Formula & Symmetry & Case & Method & Remark & Result & lab value \\
\hline
BeZn3Te2S2 & #5 & - & GGA-PBEsol & - & energy of formation -0.60 eV per atom & - \\
La2CoRh2Ni & #12 & - & MACE-MPA-0 (machine-learned potential) & - & energy of formation -0.48 eV per atom & - \\
Ga3BP4 & #38 & - & SG4 & - & longitudinal speed of sound in a polycrystal 6.689 km/s; transverse speed of sound in a polycrystal 3.922 km/s; elastic Debye temperature 497.3 K & - \\
Mo3Co & #223 & - & PBEsol+SOC & - & net moment 0.34 μB per atom & - \\
Au5ZnAl2 & #65 & - & rMS-RPBEl & doubtful: it includes the strain energy of another functional's geometry & energy of formation -0.33 eV per atom & - \\
Ca6Se3TeS2 & #12 & - & r²SCAN & - & volume 26.2 Å³ per atom & - \\
NbCu3 & I4/mmm & - & GGA-PBEsol & - & density of states within about 0.2 eV of the Fermi level 0.375 states/eV per atom; mean Fermi velocity 4.036 10⁵ m/s; shear modulus (Hill average) 55.25 GPa; Young's modulus (Hill average) 150.9 GPa; Poisson's ratio (Hill average) 0.366; longitudinal speed of sound in a polycrystal 5.352 km/s & - \\
YbCo2 & #227 & biaxially strained by +3% in the (001) plane, cell otherwise fixed & DFT-LDA & doubtful & energy relative to the unstrained cell 19.94 meV/atom; mean in-plane stress, positive in tension 7.625 GPa & - \\
Co3NiCu2Sn2 & #69 & - & r²SCAN & doubtful: it relaxed to a cell whose proportions differ from the given one's by over 8% & volume 13.3 Å³ per atom & - \\
Co2NiSn4 & #166 & - & MACE-MPA-0 (machine-learned potential) & - & volume 18.5 Å³ per atom & - \\
Lu2PtPd & #225 & - & HSE & doubtful: it includes the strain energy of another functional's geometry & energy of formation -1.24 eV per atom & - \\
ZnCd2C3N6 & #12 & biaxially strained by +2% in the (010) plane, cell otherwise fixed & GGA-PBEsol & - & static permittivity 20.2 & - \\
CuInSe2 & #156 & - & N12 & - & elastic Debye temperature 208.5 K & CuInSe2 (I-42d): Debye temperature = 243.7 K (polycrystal, from elastic constants, pulse-echo overlap sound velocities) \\
Ca3Cd2 & Immm & - & GGA-PBEsol & without LO-TO splitting & top optical phonon 182 cm⁻¹ & - \\
Cs4H4TeS3 & Cm & - & MS1 & doubtful: it includes the strain energy of another functional's geometry & energy of formation -0.68 eV per atom & - \\
Hf2N2S & #71 & - & GGA-PBEsol & - & shear modulus (Hill average) 69.74 GPa; Young's modulus (Hill average) 180.5 GPa; Poisson's ratio (Hill average) 0.294; longitudinal speed of sound in a polycrystal 5.285 km/s; transverse speed of sound in a polycrystal 2.855 km/s & - \\
Hf3V2CN4 & #156 & fixed Nb3V2CN4 cell & HSE & - & calculated band gap 0.00 eV & - \\
PtSeBr2 & #11 & - & TPSS & doubtful: it includes the strain energy of another functional's geometry & energy of formation -0.25 eV per atom & - \\
Sr5MgS6 & #12 & under uniaxial strain of +2.4% in the [010] direction & HSE & - & lowest optical phonon at the zone centre (negative if imaginary) 59.33 cm⁻¹ & - \\
D022 VAl3 & #139 & - & AM05 & - & volume 14.4 Å³ per atom & - \\
chalcopyrite MgSiP2 & I-42d & - & PET-OMat-S (machine-learned potential) & - & mean lattice thermal conductivity at 300 K 16.67 W/(m K); lattice thermal conductivity across the c axis at 300 K 17.06 W/(m K); lattice thermal conductivity along the c axis at 300 K 15.89 W/(m K); mean lattice thermal conductivity at 300 K with a single isotope of each element 16.96 W/(m K) & - \\
SrRhGe3 & I4mm & - & r²SCAN & - & lowest optical phonon at the zone centre (negative if imaginary) 106.4 cm⁻¹ & - \\
ordered Zn0.5Hg0.5Te & #156 & +3% equibiaxial strain in (11-20) & HSE & - & calculated smallest direct gap 0.388 eV; energy relative to the unstrained cell 13.54 meV/atom; mean in-plane stress, positive in tension 2.373 GPa & - \\
Nb3MoS8 & R3m & -3% biaxial strain in the (0001) plane & rVV10 & - & density of states within about 0.4 eV of the Fermi level 0.627 states/eV per atom; energy relative to the unstrained cell 26.88 meV/atom; mean in-plane stress, positive in tension -7.588 GPa & - \\